{"formula": "monoclinic LiSc2Cl6", "sg": "C2/c, No. 15", "xc": "r2SCAN", "max. atomic moment [Bohr magnetons]": 0.31, "net magnetization [T]": 0.00, "energy of the lowest non-ferromagnetic order relative to the ferromagnetic state [meV per magnetic atom]": -1.8}
{"formula": "monoclinic Mn3Fe2O6", "sg": "C2/m, No. 12", "case": "transition: Néel", "xc": "r²SCAN+U+rVV10 fit to orders, mean field", "Néel temperature in the mean-field approximation from a fit to the energies of magnetic configurations [K]": 585}
{"formula": "tetragonal Sn2PS", "sg": "P4/mmm, No. 123", "xc": "r2SCAN", "enthalpy of formation [eV/atom]": -0.17}
{"formula": "cubic TlHgF3", "sg": "Pm-3m, No. 221", "xc": "HSE06", "theoretical smallest valence-to-conduction band separation at the same k-point [eV]": 5.22, "mass per unit volume [g/cc]": 8.09, "decomposition energy (negative if stable) [meV per atom]": 45}
{"formula": "NaMoF6", "sg": "Fm-3m", "xc": "r2SCAN", "atomic volume [Å³ per atom]": 17.9, "expt.": "volume 17.19 Å³/atom (diffraction)"}
{"formula": "cubic Rb2TlReO6", "sg": "Fm-3m, No. 225", "xc": "r2SCAN", "mass per unit volume [g/cc]": 7.65, "E_coh [eV/atom]": 4.40}
{"formula": "Rb2NiBr2Cl2", "sg": "Cmmm", "xc": "r2SCAN", "atomic volume [Å³ per atom]": 34.1}
{"formula": "rhombohedral K3Bi4Se8", "sg": "R-3m, No. 166", "xc": "r²SCAN+rVV10", "atomic volume [Å³ per atom]": 31.4}
{"formula": "monoclinic TlCrI3", "sg": "C2/c, No. 15", "xc": "r2SCAN", "theoretical smallest valence-to-conduction band separation at the same k-point [eV]": 0.99}
{"formula": "monoclinic (SCl2)(POCl3)", "sg": "P21/m, No. 11", "xc": "r2SCAN", "enthalpy of formation [eV/atom]": -0.81}
{"formula": "tetragonal K2HgPb4", "sg": "I-42m, No. 121", "xc": "r²SCAN+rVV10", "enthalpy of formation [eV/atom]": -0.09}
{"formula": "orthorhombic VWN2", "sg": "Pbcm, No. 57", "xc": "r2SCAN", "bulk modulus K [GPa]": 291}